- MgTe (magnesium telluride) (P4/nmm, no. 129): HSE06+D3 cell volume per atom 31.2 Å^3/atom [expt.: MgTe (P63mc): volume 33.00 Å³/atom (diffraction)]
- In₂SnS (indium tin sulfide) (R-3m, no. 166): HSE03 cell volume per atom 25.4 Å^3/atom
- Sb₂CrO₂S₃ (I4/mmm, no. 139): DFT-r2SCAN cell volume per atom 16.0 Å^3/atom
- GaBNP (Pmc2₁, no. 26): PET-OMat-S (machine-learned potential) cell volume per atom 12.0 Å^3/atom
- NbNi2 (Immm): DFT-PBEsol cell volume per atom 12.6 Å^3/atom
- ordered CaSe₀.₂₅Te₀.₇₅ (Cmmm, no. 65): PET-OMat-S (machine-learned potential) cell volume per atom 31.2 Å^3/atom
- intermetallic SrZn₂ (Cmmm, no. 65): SevenNet-0 (machine-learned potential) (remark: doubtful: the cell's symmetry or starting geometry may have kept it from a lower structure) cell volume per atom 25.9 Å^3/atom [expt.: SrZn2 (Imma): volume 24.28 Å³/atom (diffraction)]
- NiPtH₆ (nickel platinum hydride) (R-3, no. 148): SevenNet-l3i5 (machine-learned potential) cell volume per atom 8.1 Å^3/atom
- Cs2Na2Mg4SbAs3 (I4mm), -3.6% biaxial strain in the (001) plane: WC cell volume per atom 28.7 Å^3/atom
- GeSi3 (R-3): PET-OMAD-S (machine-learned potential) cell volume per atom 18.6 Å^3/atom
- ZrNb₃S₈ (zirconium niobium sulfide) (P-3m1, no. 164): HSE06+D3(BJ) cell volume per atom 18.5 Å^3/atom
- Ta3As (Pm-3n): HSEsol cell volume per atom 16.4 Å^3/atom [expt.: Ta3As (C2/c): volume 17.00 Å³/atom (diffraction)]